When tetragonal Au₂In₃Sb (P-4m2) is calculated with DFT (LDA) (remark: doubtful: it includes the strain energy of another functional's geometry), the formation energy is -0.20 eV per atom. When rhombohedral KTaO₃ (R-3) is calculated with TM, the theoretical smallest direct gap is 4.755 eV. As measured, KTaO3 (Pm-3m) has a smallest direct gap of 4.15 eV (295 K, spectroscopic ellipsometry). We ran revTPSS on cubic CaPb₁₅Se₁₆ (Im-3m) and found that its theoretical widest gap near the Fermi level is 0.432 eV and its theoretical gap between filled and empty levels is 0.432 eV. When Au substituting for Ag (Au_Ag) (4-fold site) in orthorhombic LaAg₂Al₂ (Cmme) (1/12 substitution) is calculated with hybrid DFT (HSE06), the density of states within about 0.4 eV of the Fermi level is 0.474 states/eV per atom. When Ni substituting for Zn (Ni_Zn) in cubic ZrTiZn₄ (F-43m) (1/16 substitution) is calculated with DFT (r2SCAN), the density of states within about 0.4 eV of the Fermi level is 0.462 states/eV per atom, the spin polarisation near the Fermi level is 5.12 % and the largest spin moment on one atom is 1.502 μB. When Na substituting for Sr (Na_Sr) in orthorhombic Sr₂Ag₄GaSn₃ (C222) (1/6 substitution) is calculated with DFT (r2SCAN), the density of states within about 0.4 eV of the Fermi level is 0.457 states/eV per atom. We ran DFT (PBEsol) on the (100) surface of Hf2Rh2Au (P4/mbm) (3.7 Å film) and found that its density of states within about 0.2 eV of the Fermi level is 1.319 states/eV per atom. We ran r2SCAN0 on Ge7S2Te5 (Cm) and found that its theoretical widest gap near the Fermi level is 1.213 eV and its theoretical gap between filled and empty levels is 1.213 eV. We ran DFT (PBEsol) on rhombohedral Pb₄SnSeTe₄ (R-3m) and found that its volume is 31.9 Å³ per atom. We ran HISS on the (111) surface of Ca8Rh (Fm-3m) (12.7 Å film) and found that its work function is 2.87 eV. We ran DFT (PBEsol) on a (100) slab of monoclinic Ni₄Au₂Sn₇ (C2/m) (6.6 Å slab) and found that its work function is 4.60 eV. We ran hybrid DFT (HSE06) on a neutral O interstitial defect (Oᵢ) in tetragonal Y₃Zn₂Ga (P4/mmm) (supercell of 24 atoms) and found that its density of states within about 0.4 eV of the Fermi level is 0.520 states/eV per atom. We ran DFT (r2SCAN) on monoclinic Be₂HgZnTeSe₃ (Cm) and found that its mean distance from Te to its 4 nearest neighbours is 2.503 Å and its mean distance from Se to its 4 nearest neighbours is 2.459 Å. When triclinic Ca₃Bi₃As₂PSe₂S (P1) is calculated with hybrid DFT (HSE06), the formation energy is -0.95 eV per atom. We ran DFT (PBEsol) on N substituting for O (N_O) in tetragonal U₄Te₃O₄ (I4/mmm) (dopant: N, 25%) and found that its lattice constant a is 3.902 Å, its lattice constant c is 27.13 Å, its mean distance from the doped site to its 4 nearest neighbours is 2.272 Å and its change in volume per atom is -0.575 %. We ran DFT (PBEsol) on YTi2Ir2 (I4/mmm) (remark: without LO-TO splitting) and found that its highest zone-center phonon is 305 cm⁻¹.